Simulation summary

Calculations on GeTiO₄ (space group Cc) (-1% isotropic strain within the (100) plane) with r²SCAN (remark: without LO-TO splitting) yield a highest zone-center phonon frequency of 1023 cm⁻¹.

Calculations on ordered Sc₀.₅In₀.₅N (space group P-4m2) (uniaxial strain ε = +1.5% along [001]) with HSE yield a calculated band gap of 2.25 eV.

Calculations on TaMo2 (space group Fd-3m) with HISS yield a lowest optical phonon at the zone centre (negative if imaginary) of 121.0 cm⁻¹.

With HISS+SOC, we obtain for AgBiSnS4 (space group Imma) a calculated smallest direct gap of 1.702 eV.

Calculations on SnGe12Si3 (space group P3m1) (+1.5% biaxial strain in the (0001) plane) with r²SCAN yield a lattice constant a of 4.069 Å, a lattice constant c of 26.25 Å, a density of 4.740 g/cm³, a mean distance to the nearest neighbour of 2.454 Å, a shortest distance from Si to its first shell of neighbours of 2.398 Å and a longest distance from Si to its first shell of neighbours of 2.469 Å.

Calculations on Ta2VFeCo2 (space group C2/m) with PET-OMat-S (machine-learned potential) yield a shear modulus (Hill average) of 89.32 GPa, a Young's modulus (Hill average) of 233.6 GPa, a highest zone-centre vibration of the computed cell of 342.4 cm⁻¹, an energy of mixing from Ta2VFe3 and Ta2VCo3 in the R-3m structure of -0.746 meV/atom, a Poisson's ratio (Hill average) of 0.308 and a longitudinal speed of sound in a polycrystal of 5.122 km/s.

Calculations on Zr₅W (space group C2/m) (in the Ta₅W lattice) with r²SCAN yield a mean distance to the nearest neighbour of 2.759 Å and a mean distance from the Zr site to its first shell of neighbours of 3.016 Å.

Calculations on AuAg (space group Pmmn) with GGA-PBEsol yield a resistivity at 300 K of 3.1 μΩ cm.

With MACE-MPA-0+D3(BJ) (machine-learned potential), we obtain for α-Ge₃N₄ (+2.4% axial strain along [11-20] at fixed cross-section) an energy relative to the unstrained cell of 6.198 meV/atom and a uniaxial stress, positive in tension of 6.510 GPa.

With RPA@r2SCAN, we obtain for Cu3Au-type Cu₃Pt a formation energy of -0.17 eV per atom. In the lab, Cu3Pt (Pm-3m) shows a formation enthalpy of -43.19 kJ/mol (powder, direct synthesis calorimetry).

Calculations on Ba₃Zn₃SbAs₂H₃ (space group R3) with r²SCAN yield a hole mass (harmonic mean over directions) of 1.203 m_e.

With r2SCAN+rVV10, we obtain for La2PSb (space group P4/mmm) a formation energy of -1.58 eV per atom.

With GGA-PBEsol, we obtain for ordered LiNbSe₁.₅S₀.₅ (space group P3m1) (uniaxial strain ε = -3% along [11-20]) a lowest optical phonon at the zone centre (negative if imaginary) of 48.53 cm⁻¹.

Calculations on baddeleyite-type HfO₂ (-1% isotropic strain within the (010) plane) with DD-PBE0 yield a calculated smallest direct gap of 6.106 eV. In the lab, unstrained HfO2 (monoclinic, P21/c) shows a smallest direct gap of 5.61 eV (powder, 300 K, diffuse reflectance).

Calculations on Ca₂GaSi₃ (space group Pmm2) with PET-OMAD-S (machine-learned potential) yield a lowest optical phonon at the zone centre (negative if imaginary) of 39.17 cm⁻¹.

Calculations on ZrIrCuAl (space group F-43m) with HSE12s yield a calculated band gap of 0.00 eV.